Calculated properties

TiSiGe (Fdd2), (010) surface, 6.5 Å film / DFT-PBEsol / E_surf: 1.95 J/m^2
Nb2O2F3 (C2/c), (001) surface, 8.1 Å film / PBEsol+DMFT / calculated bandgap: 0.00 eV
ordered Cd0.2Hg0.8Se0.8Te0.2 (I-4m2) / DFT-PBEsol / K_0: 50 GPa
Ga2HgS2Se2 (C2) / PET-OMat-S (machine-learned potential) / K_0: 34 GPa
ordered Cd0.5Zn0.5Se0.5Te0.5 (I212121), Bi_Se (site 2 of 2), 1 in 8 / DFT-HSE06 / calculated largest E_g near the Fermi energy: 0.587 eV / calculated energy gap between occupied and unoccupied states: 0.000 eV
BaMnPtO6 (P312), neutral Ba vacancy, 54-atom cell / SCAN+rVV10 / net spin magnetisation per cell: 4 Bohr magnetons / largest atomic spin magnetic moment: 2.510 Bohr magnetons
ZnK4P2 (R-3m) / DFT-PBEsol / atomic volume: 33.3 A^3/atom [measured: volume 34.53 Å³/atom (diffraction)]
Mg2GaPN4 (Pmn21), Ge substituting for Ga, 1 in 4 / r2SCAN+D3(BJ) / net spin magnetisation per cell: 1 Bohr magnetons / largest atomic spin magnetic moment: 0.164 Bohr magnetons